Simulation summary

Al$_5$BN$_6$ (R3, no. 146), -1.2% [0001] uniaxial strain
functional: HSE06@PBE
calculated min. direct gap: 5.785 eV

h-BN (P63/mmc), +1% biaxial strain in the (0001) plane, other dimensions held
functional: DFT (LDA)
calculated min. direct gap: 3.381 eV
expt.: BN (hexagonal layered, P63/mmc): smallest direct gap 6.36 eV (film, 300 K, photocurrent excitation spectroscopy)

Cd$_2$ZnSe$_3$ (P3m1, no. 156)
functional: GW (G0W0 from LDA)
calculated min. direct gap: 1.154 eV
expt.: Cd2ZnSe3 (alloy, P63mc): band gap 1.99 eV (295 K, photoluminescence)

B2NP (P-6m2), at 6 GPa
functional: r2SCAN+rVV10
calculated min. direct gap: 0.511 eV